rhombohedral Ba2SrV2O8 (space group R-3m, no. 166) was studied in PBE, where its volume per atom equals 15.8 A^3/atom.

monoclinic Er2Rh3SiH2 (space group Cm, no. 8) was studied in r2SCAN, where its volume per atom equals 13.6 A^3/atom.

Within PBE, cubic La4Ir3 (space group I-43d, no. 220) is found to have a volume per atom of 26.1 A^3/atom.

When Gd2S3 (Pnma) is measured, the volume is 22.06 Å³/atom (293 K, diffraction). α-Gd2S3 was studied in r2SCAN, where its volume per atom equals 22.3 A^3/atom.

Within r2SCAN+rVV10, trigonal AgV3Se6 (space group P-31m, no. 162) (NM calculation) is found to have a volume per atom of 20.4 A^3/atom.

monoclinic Zr2SbSe5I (space group C2/m, no. 12) (NM calculation) was studied in r2SCAN+rVV10, where its volume per atom equals 28.5 A^3/atom.

Measurements on LiCoPO4 (Pnma) find a volume of 10.16 Å³/atom (298 K, diffraction). Within r2SCANh, LiCoPO4 (space group Pnma) is found to have a volume per atom of 10.0 A^3/atom.

orthorhombic Hf2NiN (space group Cmcm, no. 63) was studied in r2SCAN, where its volume per atom equals 13.9 A^3/atom.

Within r2SCAN, triclinic Re3PS3 (space group P-1, no. 2) is found to have a volume per atom of 18.9 A^3/atom.

Within r2SCAN, YNi4In (space group F-43m) is found to have a volume per atom of 14.2 A^3/atom.

Within HSE06, monoclinic Lu4B2O9 (space group P21/m, no. 11) is found to have a volume per atom of 12.1 A^3/atom.

Within r2SCAN, hexagonal LiMo3Te3 (space group P63/m, no. 176) is found to have a volume per atom of 24.0 A^3/atom.

Within r2SCAN+U, orthorhombic LiNiMnO4 (space group Imma, no. 74) is found to have a volume per atom of 9.5 A^3/atom.

Within r2SCAN, tetragonal GdZnI5 (space group P4/n, no. 85) is found to have a volume per atom of 40.9 A^3/atom.

Within r2SCAN, tetragonal SrCo2BeSi (space group I4mm, no. 107) is found to have a volume per atom of 16.3 A^3/atom.

rhombohedral AsCl3 (space group R-3, no. 148) was studied in r2SCAN+D4, where its volume per atom equals 31.1 A^3/atom.